formula & space group & case & method & remark & result & experiment \\
\hline
SnNiZr2 & No. 11 & - & DFT (PBEsol) & - & atomic volume 19 Å^3/atom & - \\
1T-zirconium(IV) sulfide & - & - & r²SCAN+D3(BJ) & - & lattice thermal conductivity at 300 K, averaged over x, y and z 13.40 W/mK; κ_lat ⊥ c at 300 K 18.18 W/mK; lattice thermal conductivity κ_L along c at 300 K 3.852 W/mK; average κ_L at 300 K (isotopically pure) 13.63 W/mK & thermal conductivity = 2.22 W/(m K) \\
BNbO4 & No. 216 & - & DFT (r2SCAN) & - & static k value 5 & - \\
Cd4HgSSe4 & No. 44 & - & DFT (PBEsol) & - & Voigt–Reuss–Hill shear modulus 15.49 GPa; polycrystalline Young's modulus (Hill) 42.38 GPa; Poisson's ratio (Hill) 0.368; polycrystalline longitudinal sound velocity 3.512 km s⁻¹; polycrystalline transverse sound velocity 1.604 km s⁻¹ & - \\
tricobalt nitride (Co3N) & No. 187 & - & RPA@PBEsol & doubtful: it includes the strain energy of another functional's geometry & E_form 0.2 eV atom⁻¹ & Co3N (P6322): formation enthalpy = 2 kcal/mol, or 0.0217 eV/atom (298 K) \\
ordered TiIn0.5Ga0.5 & No. 123 & - & DFT (r2SCAN) & - & D(E) averaged from about 0.2 eV below to about 0.2 eV above E_F 0.639 states/eV per atom; mean magnitude of the group velocity on the Fermi surface 3.712 10⁵ m/s; isotropically averaged Drude plasma energy 4.076 eV; ħω_p,ab 4.725 eV; Drude ħω_p (c-axis component) 2.277 eV; ρ × λ (directional average) 13.26 10⁻¹⁶ Ω m² & - \\
tetragonal tungstic oxide & No. 130 & +3% uniaxial deformation along [110] & hybrid DFT (HSE06) & without LO-TO splitting & highest phonon wavenumber at q = 0 (without LO–TO splitting) 1092 cm^-1 & - \\
trigonal selenium & - & -3% (10-10) biaxial strain & PET-OMat-S+D3(BJ) (machine-learned potential) & - & atomic volume 25 Å^3/atom & unstrained Se (P3121): volume = 27.26 Å³/atom (diffraction) \\
NiRh4 & No. 87 & - & SG4 & - & atomic volume 13 Å^3/atom & - \\
InTlFr2Br6 & No. 225 & - & PET-MAD-S 1.6+D3(BJ) (machine-learned potential) & - & incompressibility 21 GPa & - \\
ordered Sn0.4Si0.1Ge0.5 & No. 160 & - & GFN1-xTB (tight binding) & - & atomic volume 27 Å^3/atom & - \\
RbNa2SbO4 & I-42m & +3% biaxial strain in the (001) plane, other dimensions held & mTASK & - & computed band-gap energy 5.1 eV & - \\